{"compound": "disilicon dinitride oxide", "space_group": "Aea2, #41", "system": "temperature: 300", "method": "hybrid DFT (HSE06)", "lattice thermal conductivity in its best direction at 300 K by the Boltzmann equation in HSE06 [W/(m K)]": 81.95, "mean lattice thermal conductivity with one isotope of each element at 300 K by the Boltzmann equation in HSE06 [W/(m K)]": 73.49, "share of the heat-carrying phonons' scattering that is by four-phonon collisions at 300 K by the Boltzmann equation in HSE06 [%]": 7.1, "free path beyond which half of the heat is carried at 300 K by the Boltzmann equation in HSE06 [nm]": 360.1, "lattice thermal conductivity along a at 300 K by the Boltzmann equation in HSE06 [W/(m K)]": 74.96, "lattice thermal conductivity along b at 300 K by the Boltzmann equation in HSE06 [W/(m K)]": 61.20}
{"compound": "germanium(IV) sulfide", "space_group": "P4_2/nmc, #137", "system": "temperature: 300", "method": "HSE06+D3", "lattice thermal conductivity in its best direction at 300 K by the Boltzmann equation in HSE06 [W/(m K)]": 36.86, "mean lattice thermal conductivity with one isotope of each element at 300 K by the Boltzmann equation in HSE06 [W/(m K)]": 26.69, "share of the heat-carrying phonons' scattering that is by four-phonon collisions at 300 K by the Boltzmann equation in HSE06 [%]": 10.0, "free path beyond which half of the heat is carried at 300 K by the Boltzmann equation in HSE06 [nm]": 52.5, "lattice thermal conductivity along a at 300 K by the Boltzmann equation in HSE06 [W/(m K)]": 36.86, "lattice thermal conductivity along b at 300 K by the Boltzmann equation in HSE06 [W/(m K)]": 36.86}
{"compound": "delafossite CuAlO2", "space_group": "R-3m", "system": "temperature: 300", "method": "hybrid DFT (HSE06)", "lattice thermal conductivity in its best direction at 300 K by the Boltzmann equation in HSE06 [W/(m K)]": 76.34, "mean lattice thermal conductivity with one isotope of each element at 300 K by the Boltzmann equation in HSE06 [W/(m K)]": 61.78, "share of the heat-carrying phonons' scattering that is by four-phonon collisions at 300 K by the Boltzmann equation in HSE06 [%]": 9.0, "free path beyond which half of the heat is carried at 300 K by the Boltzmann equation in HSE06 [nm]": 87.1, "lattice thermal conductivity along a at 300 K by the Boltzmann equation in HSE06 [W/(m K)]": 52.94, "lattice thermal conductivity along b at 300 K by the Boltzmann equation in HSE06 [W/(m K)]": 52.94, "expt.": "thermal conductivity 3.5 W/(m K) (delafossite, 298 K, bulk material)"}
{"compound": "ScCo3O6", "space_group": "C2/m, #12", "system": "temperature: 300", "method": "hybrid DFT (HSE06)", "lattice thermal conductivity in its best direction at 300 K by the Boltzmann equation in HSE06 [W/(m K)]": 43.07, "mean lattice thermal conductivity with one isotope of each element at 300 K by the Boltzmann equation in HSE06 [W/(m K)]": 31.87, "share of the heat-carrying phonons' scattering that is by four-phonon collisions at 300 K by the Boltzmann equation in HSE06 [%]": 3.2, "free path beyond which half of the heat is carried at 300 K by the Boltzmann equation in HSE06 [nm]": 51.6, "lattice thermal conductivity along a at 300 K by the Boltzmann equation in HSE06 [W/(m K)]": 43.07, "lattice thermal conductivity along b at 300 K by the Boltzmann equation in HSE06 [W/(m K)]": 35.95}
{"compound": "Cs2Te3", "space_group": "Cmc21", "system": "temperature: 300", "method": "hybrid DFT (HSE06)", "lattice thermal conductivity in its best direction at 300 K by the Boltzmann equation in HSE06 [W/(m K)]": 0.30, "mean lattice thermal conductivity with one isotope of each element at 300 K by the Boltzmann equation in HSE06 [W/(m K)]": 0.26, "share of the heat-carrying phonons' scattering that is by four-phonon collisions at 300 K by the Boltzmann equation in HSE06 [%]": 15.8, "free path beyond which half of the heat is carried at 300 K by the Boltzmann equation in HSE06 [nm]": 7.2, "lattice thermal conductivity along a at 300 K by the Boltzmann equation in HSE06 [W/(m K)]": 0.30, "lattice thermal conductivity along b at 300 K by the Boltzmann equation in HSE06 [W/(m K)]": 0.24}
{"compound": "Ga2OF4", "space_group": "P-1", "system": "temperature: 300", "method": "hybrid DFT (HSE06)", "lattice thermal conductivity in its best direction at 300 K by the Boltzmann equation in HSE06 [W/(m K)]": 2.80, "mean lattice thermal conductivity with one isotope of each element at 300 K by the Boltzmann equation in HSE06 [W/(m K)]": 1.87, "share of the heat-carrying phonons' scattering that is by four-phonon collisions at 300 K by the Boltzmann equation in HSE06 [%]": 27.0, "free path beyond which half of the heat is carried at 300 K by the Boltzmann equation in HSE06 [nm]": 2.4, "lattice thermal conductivity along a at 300 K by the Boltzmann equation in HSE06 [W/(m K)]": 1.88, "lattice thermal conductivity along b at 300 K by the Boltzmann equation in HSE06 [W/(m K)]": 1.81}
{"compound": "tungsten sulfoselenide", "space_group": "P-6m2, #187", "system": "temperature: 300", "method": "HSE06+D3", "lattice thermal conductivity in its best direction at 300 K by the Boltzmann equation in HSE06 [W/(m K)]": 115.44, "mean lattice thermal conductivity with one isotope of each element at 300 K by the Boltzmann equation in HSE06 [W/(m K)]": 94.50, "share of the heat-carrying phonons' scattering that is by four-phonon collisions at 300 K by the Boltzmann equation in HSE06 [%]": 3.0, "free path beyond which half of the heat is carried at 300 K by the Boltzmann equation in HSE06 [nm]": 273.4, "lattice thermal conductivity along a at 300 K by the Boltzmann equation in HSE06 [W/(m K)]": 115.44, "lattice thermal conductivity along b at 300 K by the Boltzmann equation in HSE06 [W/(m K)]": 115.44}
{"compound": "Al2GaFeMg2O8", "space_group": "Imm2, #44", "system": "temperature: 300", "method": "hybrid DFT (HSE06)", "remark": "without scattering by spins", "lattice thermal conductivity in its best direction at 300 K by the Boltzmann equation in HSE06 [W/(m K)]": 34.74, "mean lattice thermal conductivity with one isotope of each element at 300 K by the Boltzmann equation in HSE06 [W/(m K)]": 33.40, "lattice thermal conductivity along a at 300 K by the Boltzmann equation in HSE06 [W/(m K)]": 31.97, "lattice thermal conductivity along b at 300 K by the Boltzmann equation in HSE06 [W/(m K)]": 31.98, "lattice thermal conductivity along c at 300 K by the Boltzmann equation in HSE06 [W/(m K)]": 34.74}
{"compound": "Co7TaTiHf5CaSb7As", "space_group": "R3m, #160", "system": "temperature: 300", "method": "hybrid DFT (HSE06)", "remark": "k-mesh untested", "lattice thermal conductivity in its best direction at 300 K by the Boltzmann equation in HSE06 [W/(m K)]": 10.28, "mean lattice thermal conductivity with one isotope of each element at 300 K by the Boltzmann equation in HSE06 [W/(m K)]": 7.84, "lattice thermal conductivity along a at 300 K by the Boltzmann equation in HSE06 [W/(m K)]": 10.28, "lattice thermal conductivity along b at 300 K by the Boltzmann equation in HSE06 [W/(m K)]": 10.28, "lattice thermal conductivity along c at 300 K by the Boltzmann equation in HSE06 [W/(m K)]": 2.81}
{"compound": "ScGa3HO5", "space_group": "C2/m", "system": "temperature: 300", "method": "hybrid DFT (HSE06)", "lattice thermal conductivity in its best direction at 300 K by the Boltzmann equation in HSE06 [W/(m K)]": 24.85, "mean lattice thermal conductivity with one isotope of each element at 300 K by the Boltzmann equation in HSE06 [W/(m K)]": 13.18, "share of the heat-carrying phonons' scattering that is by four-phonon collisions at 300 K by the Boltzmann equation in HSE06 [%]": 8.4, "free path beyond which half of the heat is carried at 300 K by the Boltzmann equation in HSE06 [nm]": 56.5, "lattice thermal conductivity along a at 300 K by the Boltzmann equation in HSE06 [W/(m K)]": 6.15, "lattice thermal conductivity along b at 300 K by the Boltzmann equation in HSE06 [W/(m K)]": 24.85}
{"compound": "Al4HfC4", "space_group": "P6_3mc, #186", "system": "temperature: 300", "method": "hybrid DFT (HSE06)", "lattice thermal conductivity in its best direction at 300 K by the Boltzmann equation in HSE06 [W/(m K)]": 24.61, "mean lattice thermal conductivity with one isotope of each element at 300 K by the Boltzmann equation in HSE06 [W/(m K)]": 19.41, "share of the heat-carrying phonons' scattering that is by four-phonon collisions at 300 K by the Boltzmann equation in HSE06 [%]": 3.8, "free path beyond which half of the heat is carried at 300 K by the Boltzmann equation in HSE06 [nm]": 31.0, "lattice thermal conductivity along a at 300 K by the Boltzmann equation in HSE06 [W/(m K)]": 24.61, "lattice thermal conductivity along b at 300 K by the Boltzmann equation in HSE06 [W/(m K)]": 24.61}
{"compound": "Cs2RbGaOS2", "space_group": "P21/c", "method": "hybrid DFT (HSE06)", "lattice thermal conductivity in its best direction at 300 K by the Boltzmann equation in HSE06 [W/(m K)]": 0.35}
{"compound": "Al4Ac3LaO12", "space_group": "Im-3m, #229", "system": "temperature: 300, grain: 20", "method": "hybrid DFT (HSE06)", "lattice thermal conductivity in its best direction at 300 K by the Boltzmann equation in HSE06 [W/(m K)]": 11.00, "mean lattice thermal conductivity with one isotope of each element at 300 K by the Boltzmann equation in HSE06 [W/(m K)]": 11.03, "share of the heat-carrying phonons' scattering that is by four-phonon collisions at 300 K by the Boltzmann equation in HSE06 [%]": 7.0, "free path beyond which half of the heat is carried at 300 K by the Boltzmann equation in HSE06 [nm]": 7.1, "lattice thermal conductivity along a at 300 K by the Boltzmann equation in HSE06 [W/(m K)]": 11.00, "lattice thermal conductivity along b at 300 K by the Boltzmann equation in HSE06 [W/(m K)]": 11.00}
{"compound": "ThHfZr4Ge2O16", "space_group": "P2", "system": "temperature: 300", "method": "hybrid DFT (HSE06)", "lattice thermal conductivity in its best direction at 300 K by the Boltzmann equation in HSE06 [W/(m K)]": 2.64, "mean lattice thermal conductivity with one isotope of each element at 300 K by the Boltzmann equation in HSE06 [W/(m K)]": 2.20, "share of the heat-carrying phonons' scattering that is by four-phonon collisions at 300 K by the Boltzmann equation in HSE06 [%]": 13.6, "free path beyond which half of the heat is carried at 300 K by the Boltzmann equation in HSE06 [nm]": 4.0, "lattice thermal conductivity along a at 300 K by the Boltzmann equation in HSE06 [W/(m K)]": 2.64, "lattice thermal conductivity along b at 300 K by the Boltzmann equation in HSE06 [W/(m K)]": 2.37}
{"compound": "Cu2TlCsO2", "space_group": "Imm2, #44", "system": "temperature: 300", "method": "hybrid DFT (HSE06)", "lattice thermal conductivity in its best direction at 300 K by the Boltzmann equation in HSE06 [W/(m K)]": 0.54, "mean lattice thermal conductivity with one isotope of each element at 300 K by the Boltzmann equation in HSE06 [W/(m K)]": 0.49, "share of the heat-carrying phonons' scattering that is by four-phonon collisions at 300 K by the Boltzmann equation in HSE06 [%]": 26.4, "free path beyond which half of the heat is carried at 300 K by the Boltzmann equation in HSE06 [nm]": 5.1, "lattice thermal conductivity along a at 300 K by the Boltzmann equation in HSE06 [W/(m K)]": 0.51, "lattice thermal conductivity along b at 300 K by the Boltzmann equation in HSE06 [W/(m K)]": 0.54}
{"compound": "Cu3Y2TlO6", "space_group": "C2/m, #12", "system": "temperature: 300, grain: 50", "method": "hybrid DFT (HSE06)", "lattice thermal conductivity in its best direction at 300 K by the Boltzmann equation in HSE06 [W/(m K)]": 16.31, "mean lattice thermal conductivity with one isotope of each element at 300 K by the Boltzmann equation in HSE06 [W/(m K)]": 11.13, "share of the heat-carrying phonons' scattering that is by four-phonon collisions at 300 K by the Boltzmann equation in HSE06 [%]": 9.0, "free path beyond which half of the heat is carried at 300 K by the Boltzmann equation in HSE06 [nm]": 117.0, "lattice thermal conductivity along a at 300 K by the Boltzmann equation in HSE06 [W/(m K)]": 8.75, "lattice thermal conductivity along b at 300 K by the Boltzmann equation in HSE06 [W/(m K)]": 8.13}
{"compound": "ZnMgF4", "space_group": "Cmmm, #65", "system": "temperature: 300", "method": "hybrid DFT (HSE06)", "lattice thermal conductivity in its best direction at 300 K by the Boltzmann equation in HSE06 [W/(m K)]": 12.83, "mean lattice thermal conductivity with one isotope of each element at 300 K by the Boltzmann equation in HSE06 [W/(m K)]": 9.76, "share of the heat-carrying phonons' scattering that is by four-phonon collisions at 300 K by the Boltzmann equation in HSE06 [%]": 8.0, "free path beyond which half of the heat is carried at 300 K by the Boltzmann equation in HSE06 [nm]": 13.8, "lattice thermal conductivity along a at 300 K by the Boltzmann equation in HSE06 [W/(m K)]": 7.95, "lattice thermal conductivity along b at 300 K by the Boltzmann equation in HSE06 [W/(m K)]": 8.14}
{"compound": "BeZnTe2", "space_group": "P-4m2, #115", "system": "temperature: 300", "method": "hybrid DFT (HSE06)", "lattice thermal conductivity in its best direction at 300 K by the Boltzmann equation in HSE06 [W/(m K)]": 21.63, "mean lattice thermal conductivity with one isotope of each element at 300 K by the Boltzmann equation in HSE06 [W/(m K)]": 22.39, "share of the heat-carrying phonons' scattering that is by four-phonon collisions at 300 K by the Boltzmann equation in HSE06 [%]": 10.8, "free path beyond which half of the heat is carried at 300 K by the Boltzmann equation in HSE06 [nm]": 114.1, "lattice thermal conductivity along a at 300 K by the Boltzmann equation in HSE06 [W/(m K)]": 21.63, "lattice thermal conductivity along b at 300 K by the Boltzmann equation in HSE06 [W/(m K)]": 21.63}
{"compound": "WSi4As2P4", "space_group": "P-6m2, #187", "system": "temperature: 300", "method": "HSE06+D3", "lattice thermal conductivity in its best direction at 300 K by the Boltzmann equation in HSE06 [W/(m K)]": 106.82, "mean lattice thermal conductivity with one isotope of each element at 300 K by the Boltzmann equation in HSE06 [W/(m K)]": 75.12, "share of the heat-carrying phonons' scattering that is by four-phonon collisions at 300 K by the Boltzmann equation in HSE06 [%]": 10.4, "free path beyond which half of the heat is carried at 300 K by the Boltzmann equation in HSE06 [nm]": 219.7, "lattice thermal conductivity along a at 300 K by the Boltzmann equation in HSE06 [W/(m K)]": 106.82, "lattice thermal conductivity along b at 300 K by the Boltzmann equation in HSE06 [W/(m K)]": 106.82}
{"compound": "wurtzite zinc sulphide", "space_group": "P6_3mc, #186", "system": "temperature: 300", "method": "hybrid DFT (HSE06)", "lattice thermal conductivity in its best direction at 300 K by the Boltzmann equation in HSE06 [W/(m K)]": 36.61, "mean lattice thermal conductivity with one isotope of each element at 300 K by the Boltzmann equation in HSE06 [W/(m K)]": 39.05, "share of the heat-carrying phonons' scattering that is by four-phonon collisions at 300 K by the Boltzmann equation in HSE06 [%]": 19.8, "free path beyond which half of the heat is carried at 300 K by the Boltzmann equation in HSE06 [nm]": 363.4, "lattice thermal conductivity along a at 300 K by the Boltzmann equation in HSE06 [W/(m K)]": 35.35, "lattice thermal conductivity along b at 300 K by the Boltzmann equation in HSE06 [W/(m K)]": 35.35, "expt.": "ZnS (wurtzite, P63mc): thermal conductivity 27 W/(m K) (in the basal plane)"}
{"compound": "Ba2InTaO6", "space_group": "Fm-3m", "system": "temperature: 300", "method": "hybrid DFT (HSE06)", "lattice thermal conductivity in its best direction at 300 K by the Boltzmann equation in HSE06 [W/(m K)]": 5.80, "mean lattice thermal conductivity with one isotope of each element at 300 K by the Boltzmann equation in HSE06 [W/(m K)]": 5.81, "share of the heat-carrying phonons' scattering that is by four-phonon collisions at 300 K by the Boltzmann equation in HSE06 [%]": 18.9, "free path beyond which half of the heat is carried at 300 K by the Boltzmann equation in HSE06 [nm]": 8.5, "lattice thermal conductivity along a at 300 K by the Boltzmann equation in HSE06 [W/(m K)]": 5.80, "lattice thermal conductivity along b at 300 K by the Boltzmann equation in HSE06 [W/(m K)]": 5.80}
{"compound": "Al6TeO12", "space_group": "R-3, #148", "system": "temperature: 300", "method": "hybrid DFT (HSE06)", "lattice thermal conductivity in its best direction at 300 K by the Boltzmann equation in HSE06 [W/(m K)]": 23.30, "mean lattice thermal conductivity with one isotope of each element at 300 K by the Boltzmann equation in HSE06 [W/(m K)]": 21.99, "share of the heat-carrying phonons' scattering that is by four-phonon collisions at 300 K by the Boltzmann equation in HSE06 [%]": 1.8, "free path beyond which half of the heat is carried at 300 K by the Boltzmann equation in HSE06 [nm]": 66.9, "lattice thermal conductivity along a at 300 K by the Boltzmann equation in HSE06 [W/(m K)]": 20.93, "lattice thermal conductivity along b at 300 K by the Boltzmann equation in HSE06 [W/(m K)]": 20.93}
{"compound": "CoCs2TeO6", "space_group": "P-3m1, #164", "system": "temperature: 300", "method": "hybrid DFT (HSE06)", "remark": "without scattering by spins", "lattice thermal conductivity in its best direction at 300 K by the Boltzmann equation in HSE06 [W/(m K)]": 11.98, "mean lattice thermal conductivity with one isotope of each element at 300 K by the Boltzmann equation in HSE06 [W/(m K)]": 4.69, "lattice thermal conductivity along a at 300 K by the Boltzmann equation in HSE06 [W/(m K)]": 0.87, "lattice thermal conductivity along b at 300 K by the Boltzmann equation in HSE06 [W/(m K)]": 0.87, "lattice thermal conductivity along c at 300 K by the Boltzmann equation in HSE06 [W/(m K)]": 11.98}
{"compound": "BaHfN2", "space_group": "P4/nmm", "method": "hybrid DFT (HSE06)", "lattice thermal conductivity in its best direction at 300 K by the Boltzmann equation in HSE06 [W/(m K)]": 7.16}
{"compound": "Be4PoTe3", "space_group": "P-43m", "system": "temperature: 300", "method": "hybrid DFT (HSE06)", "lattice thermal conductivity in its best direction at 300 K by the Boltzmann equation in HSE06 [W/(m K)]": 44.49, "mean lattice thermal conductivity with one isotope of each element at 300 K by the Boltzmann equation in HSE06 [W/(m K)]": 64.54, "share of the heat-carrying phonons' scattering that is by four-phonon collisions at 300 K by the Boltzmann equation in HSE06 [%]": 8.6, "free path beyond which half of the heat is carried at 300 K by the Boltzmann equation in HSE06 [nm]": 172.9, "lattice thermal conductivity along a at 300 K by the Boltzmann equation in HSE06 [W/(m K)]": 44.49, "lattice thermal conductivity along b at 300 K by the Boltzmann equation in HSE06 [W/(m K)]": 44.49}
{"compound": "AlIrTaLi", "space_group": "F-43m, #216", "system": "temperature: 300", "method": "hybrid DFT (HSE06)", "lattice thermal conductivity in its best direction at 300 K by the Boltzmann equation in HSE06 [W/(m K)]": 41.25, "mean lattice thermal conductivity with one isotope of each element at 300 K by the Boltzmann equation in HSE06 [W/(m K)]": 41.58, "share of the heat-carrying phonons' scattering that is by four-phonon collisions in HSE06 at 300 K [%]": 5, "free path beyond which half of the heat is carried at 300 K by the Boltzmann equation in HSE06 [nm]": 161.0, "lattice thermal conductivity along a at 300 K by the Boltzmann equation in HSE06 [W/(m K)]": 41.25, "lattice thermal conductivity along b at 300 K by the Boltzmann equation in HSE06 [W/(m K)]": 41.25}
{"compound": "VMg3O4", "space_group": "Pm-3m, #221", "system": "temperature: 300", "method": "hybrid DFT (HSE06)", "remark": "without scattering by spins", "lattice thermal conductivity in its best direction at 300 K by the Boltzmann equation in HSE06 [W/(m K)]": 43.90, "mean lattice thermal conductivity with one isotope of each element at 300 K by the Boltzmann equation in HSE06 [W/(m K)]": 45.88, "lattice thermal conductivity along a at 300 K by the Boltzmann equation in HSE06 [W/(m K)]": 43.90, "lattice thermal conductivity along b at 300 K by the Boltzmann equation in HSE06 [W/(m K)]": 43.90, "lattice thermal conductivity along c at 300 K by the Boltzmann equation in HSE06 [W/(m K)]": 43.90}
{"compound": "NiBiO4", "space_group": "I4_1md, #109", "system": "temperature: 300", "method": "hybrid DFT (HSE06)", "remark": "without scattering by spins, k-mesh untested", "lattice thermal conductivity in its best direction at 300 K by the Boltzmann equation in HSE06 [W/(m K)]": 15.88, "mean lattice thermal conductivity with one isotope of each element at 300 K by the Boltzmann equation in HSE06 [W/(m K)]": 10.12, "lattice thermal conductivity along a at 300 K by the Boltzmann equation in HSE06 [W/(m K)]": 7.16, "lattice thermal conductivity along b at 300 K by the Boltzmann equation in HSE06 [W/(m K)]": 7.16, "lattice thermal conductivity along c at 300 K by the Boltzmann equation in HSE06 [W/(m K)]": 15.88}
{"compound": "CaLiN", "space_group": "Pnma, #62", "method": "hybrid DFT (HSE06)", "lattice thermal conductivity in its best direction at 300 K by the Boltzmann equation in HSE06 [W/(m K)]": 12.24}
{"compound": "BaWO4", "space_group": "P21/c", "system": "temperature: 300", "method": "hybrid DFT (HSE06)", "lattice thermal conductivity in its best direction at 300 K by the Boltzmann equation in HSE06 [W/(m K)]": 1.25, "mean lattice thermal conductivity with one isotope of each element at 300 K by the Boltzmann equation in HSE06 [W/(m K)]": 1.04, "share of the heat-carrying phonons' scattering that is by four-phonon collisions at 300 K by the Boltzmann equation in HSE06 [%]": 10.3, "free path beyond which half of the heat is carried at 300 K by the Boltzmann equation in HSE06 [nm]": 7.5, "lattice thermal conductivity along a at 300 K by the Boltzmann equation in HSE06 [W/(m K)]": 0.70, "lattice thermal conductivity along b at 300 K by the Boltzmann equation in HSE06 [W/(m K)]": 1.25, "expt.": "BaWO4 (I41/a): thermal conductivity 2.324 W/(m K) (single crystal, in the basal plane, 323.15 K, laser flash diffusivity with measured specific heat and density)"}
{"compound": "Y2Lu2Ba3O9", "space_group": "R3, #146", "system": "temperature: 300", "method": "hybrid DFT (HSE06)", "lattice thermal conductivity in its best direction at 300 K by the Boltzmann equation in HSE06 [W/(m K)]": 1.72, "mean lattice thermal conductivity with one isotope of each element at 300 K by the Boltzmann equation in HSE06 [W/(m K)]": 1.60, "share of the heat-carrying phonons' scattering that is by four-phonon collisions at 300 K by the Boltzmann equation in HSE06 [%]": 9.3, "free path beyond which half of the heat is carried at 300 K by the Boltzmann equation in HSE06 [nm]": 17.5, "lattice thermal conductivity along a at 300 K by the Boltzmann equation in HSE06 [W/(m K)]": 1.54, "lattice thermal conductivity along b at 300 K by the Boltzmann equation in HSE06 [W/(m K)]": 1.54}
{"compound": "AuAg3La4Te8", "space_group": "P1, #1", "system": "temperature: 300", "method": "hybrid DFT (HSE06)", "lattice thermal conductivity in its best direction at 300 K by the Boltzmann equation in HSE06 [W/(m K)]": 0.49, "mean lattice thermal conductivity with one isotope of each element at 300 K by the Boltzmann equation in HSE06 [W/(m K)]": 0.41, "share of the heat-carrying phonons' scattering that is by four-phonon collisions at 300 K by the Boltzmann equation in HSE06 [%]": 23.2, "free path beyond which half of the heat is carried at 300 K by the Boltzmann equation in HSE06 [nm]": 4.8, "lattice thermal conductivity along a at 300 K by the Boltzmann equation in HSE06 [W/(m K)]": 0.34, "lattice thermal conductivity along b at 300 K by the Boltzmann equation in HSE06 [W/(m K)]": 0.49}